First-principles data

V2CSb (P63/mmc), +4.5% biaxial strain in the (0001) plane by r2SCAN+D3(BJ)-ATM => volume per atom 14.1 Å³/atom
IrPb (Cmcm) by vdW-DF-cx => volume per atom 21.2 Å³/atom [lab value: IrPb (P63/mmc): volume 19.21 Å³/atom (diffraction)]
Ta6CrMo5 (Immm), +1.5% biaxial strain in the (010) plane by DFT-HSE06 => volume per atom 16.5 Å³/atom
ordered Cs0.75Rb0.25Cl (Im-3m) by DFT (LDA) => volume per atom 30.3 Å³/atom
BaVO2H (P4/mmm) by DFT-HSE06 => volume per atom 12.4 Å³/atom
U (Im-3m) by vdW-DF2 => volume per atom 24.0 Å³/atom [lab value: volume 22.03 Å³/atom (diffraction)]
MgCd2Hg2Se5 (I-4m2) by PET-OMAD-S (machine-learned potential) => volume per atom 28.0 Å³/atom
GdCoPb5 (P4/mmm), +1% biaxial strain in the (001) plane by DFT-r2SCAN => volume per atom 26.8 Å³/atom
Rb3ScF6 (Fm-3m) by WC => volume per atom 19.7 Å³/atom
Fe3Al (Fm-3m) by DFT (LDA) => volume per atom 10.8 Å³/atom
Ta4W5 (I4/mmm) by EAM (force field) => volume per atom 16.7 Å³/atom
Pb2AlNbO6 (Fm-3m), -1.2% uniaxial strain along [110] by DFT-PBEsol => volume per atom 11.9 Å³/atom
InGaNSb (P3m1) by DFT-r2SCAN => volume per atom 20.8 Å³/atom
Fe5Pt4Co (P4/mmm) by DFT-HSE06 => volume per atom 13.8 Å³/atom
In3Al2PSb4 (Cm) by PET-OMat-S+D3(BJ) (machine-learned potential) => volume per atom 30.2 Å³/atom
Nb5CuAl4 (P4/mmm), +0.8% biaxial strain in the (110) plane by DFT-PBEsol => volume per atom 16.0 Å³/atom
Mo3Al2C (P4132) by DFT-r2SCAN => volume per atom 13.4 Å³/atom
Na2Pt4SeS5 (Cm) by DFT-PBEsol => volume per atom 20.7 Å³/atom
TiPd6Bi (P4/mmm) by DFT-r2SCAN => volume per atom 16.1 Å³/atom
HfTi2Mo2N5 (R-3m) by BEEF-vdW => volume per atom 10.3 Å³/atom
CaCuBi (P63/mmc) by SOGGA => volume per atom 23.7 Å³/atom
CdHg7S6Se2 (P3m1) by MACE-MPA-0 (machine-learned potential) => volume per atom 28.0 Å³/atom
Ag2LiSbSe4 (I-42m) by rMS-RPBEl => volume per atom 28.1 Å³/atom
Te2O2SeS (Pm), +1% biaxial strain in the (001) plane by r2SCAN+D3(BJ) => volume per atom 19.8 Å³/atom
Cu2ScAlSe4 (I-42m) by N12 => volume per atom 22.4 Å³/atom
C6H21BN3P (Cc) by optPBE-vdW => volume per atom 8.5 Å³/atom [lab value: volume 8.66 Å³/atom (158 K, diffraction)]
TaB (Pnma) by r2SCAN+SOC => volume per atom 11.2 Å³/atom [lab value: TaB (Cmcm): volume 11.21 Å³/atom (diffraction)]
cubic Laves phase UIr2 by DFT-r2SCAN (remark: doubtful) => volume per atom 17.8 Å³/atom [lab value: volume 17.64 Å³/atom (diffraction)]
C2Cl16Si6 (P-1), at 1.5 GPa by rVV10 => volume per atom 22.3 Å³/atom
Na2AlVO4 (P2/m) by DFT-PBEsol (remark: not the ground state) => volume per atom 9.9 Å³/atom
Li3NbS2Se2 (Cmm2) by MACE-MPA-0+D3(BJ) (machine-learned potential) => volume per atom 27.3 Å³/atom
rock-salt TaC, -1.6% biaxial strain in the (001) plane by DFT-PBEsol => volume per atom 10.7 Å³/atom [lab value: unstrained TaC (Fm-3m): volume 11.04 Å³/atom (diffraction)]